At the MACE-MPA-0 (machine-learned potential) level, CoZrSi2 in Pmn21 shows an atomic volume of 14 Å3/atom.
At the LDA level, B4 zinc oxide (+1.5% biaxial strain parallel to (0001), zero out-of-plane strain) shows a theoretical lowest direct bandgap of 0.715 eV. When unstrained ZnO (P63mc) is measured, the band gap is 3.4 eV.
At the r2SCAN level, AlGaN4Sc2 in P4mm (remark: doubtful: it includes the strain energy of another functional's geometry) shows an energy relative to the ordered P4/mmm structure of -73.31 meV per atom.
According to PBEsol, a two-dimensional (2D) nanosheet of Bi2InSbTe6 (remark: doubtful) has an electron affinity (EA) of 4.6 eV.
According to PBEsol, TiTaNbRu3 in Amm2 (-1.2% biaxial strain in the (010) plane) has an atomic volume of 15 Å3/atom.
According to PBE, BaHBr in P4/nmm has an atomic volume of 26 Å3/atom. Experimentally, it has a volume of 25.79 Å³/atom (diffraction).
According to PBEsol, CdMg2O6Zn3 in Cm (uniaxial ε_[001] = -2.25%, ε⊥ = 0) (remark: doubtful: two programs disagree under PBEsol) has a mh* (harmonic average over directions) of 0.803 m_e.
At the rev-vdW-DF2 level, orthorhombic tin selenide in Pnma ((100) in-plane biaxial strain of -2.4%) shows a strain energy of 8.859 meV per atom and an average in-plane stress (tensile positive) of -2.254 GPa.
At the PBEsol level, ordered GaP0.5As0.5 in P3m1 shows an atomic volume of 21 Å3/atom.
According to LDA, InGa4Sb5 in R3m (-1.5% uniaxial strain along [0001], other dimensions held) has a strain energy of 2.204 meV per atom and a uniaxial normal stress (compression negative) of -1.586 GPa.
At the PBEsol level, GeNb in F-43m shows a density of states N(E) averaged over approximately EF ± 0.2 eV of 1.090 states/eV per atom and a Fermi-surface average of vF of 3.095 10⁵ m/s.
According to PBEsol, Al3InO8Zn2 in Cm has an average electron effective mass of 0.29 m_e.